DFT results

Q: What does HSE06 hybrid DFT give for rutile MnF2 (space group P42/mnm)?
A: The theoretical smallest direct gap is 4.85 eV.
Measurements on it find a band gap of 9.0 eV (rutile).

Task: estimate the revTPSS result for AgTe (space group Pnma) (remark: it relaxed far from the starting structure).
Answer: theoretical smallest direct gap 0.28 eV
Experimentally, it has a band gap of 0.73 eV (orthorhombic).

Q: What does optB88-vdW give for KDP-type ammonium dihydrogen arsenate?
A: The theoretical smallest direct gap is 4.31 eV.

Q: What does DD-RSH-CAM with spin-orbit coupling give for orthorhombic RbSb (space group P212121, No. 19) (structure from r2SCAN with the rVV10 vdW correction)?
A: The theoretical smallest direct gap is 1.36 eV.
In experiments on it, the band gap is 0.88 eV.

Task: estimate the G0W0@HSE06 result for hexagonal lanthanum oxysulfide (space group P-3m1, No. 164) (geometry: r2SCAN).
Answer: theoretical smallest direct gap 5.29 eV

Task: estimate the vdW-DF2 result for tetragonal zinc bromide (ZnBr2) (space group I41/acd, No. 142).
Answer: theoretical smallest direct gap 2.52 eV

Task: estimate the r²SCANh result for Hg3AsS4Cl (space group P63mc) (on the r2SCAN structure).
Answer: theoretical smallest direct gap 2.70 eV

Q: What does B3LYP give for trigonal cesium hexafluorohafnate (Cs2HfF6) (space group P-3m1, No. 164)?
A: The theoretical smallest direct gap is 9.45 eV.

Task: estimate the HISS result for gamma-silicon nitride (geometry: r2SCAN).
Answer: theoretical smallest direct gap 5.58 eV
As measured, it has a band gap of 4.8 eV (c (cubic)).

Task: estimate the HISS result for monoclinic GdNO5H2 (space group P21, No. 4) (structure from r2SCAN with the rVV10 vdW correction).
Answer: theoretical smallest direct gap 6.44 eV

Q: What does B3LYP give for scheelite-type europium(II) tungstate?
A: The theoretical smallest direct gap is 2.26 eV.

Task: estimate the mTASK result for orthorhombic Sb2Se3 (space group Pnma) (on the r2SCAN+rVV10 structure).
Answer: theoretical smallest direct gap 1.72 eV
Measurements on it find a smallest direct gap of 1.22 eV.

Task: estimate the B3LYP result for orthorhombic bismuth oxyiodate (BiO(IO3)) (space group Pca21, No. 29).
Answer: theoretical smallest direct gap 4.44 eV

Q: What does revTPSS give for rock-salt SrTe (space group Fm-3m)?
A: The theoretical smallest direct gap is 2.55 eV.
In the lab, SrTe (Fm-3m) shows a smallest direct gap of 3.6 eV (optical spectroscopy).

Task: estimate the r²SCAN0 result for LiCrGe2O6 (space group P21/c).
Answer: theoretical smallest direct gap 6.39 eV

Q: What does QSGW give for rhombohedral thallium bismuth telluride (TlBiTe2) (space group R-3m, No. 166) (structure from r2SCAN with the rVV10 vdW correction)?
A: The theoretical smallest direct gap is 0.80 eV.